DFT results

formula	symmetry	system	experiment	functional	calculated band gap [eV]
triclinic Fe₂B₂O₅ (iron pyroborate)	P1̄, #2	structure from r2SCAN with a Hubbard U correction	band gap 3.6 eV (absorption edge from diffuse reflectance)	r²SCAN0	4.57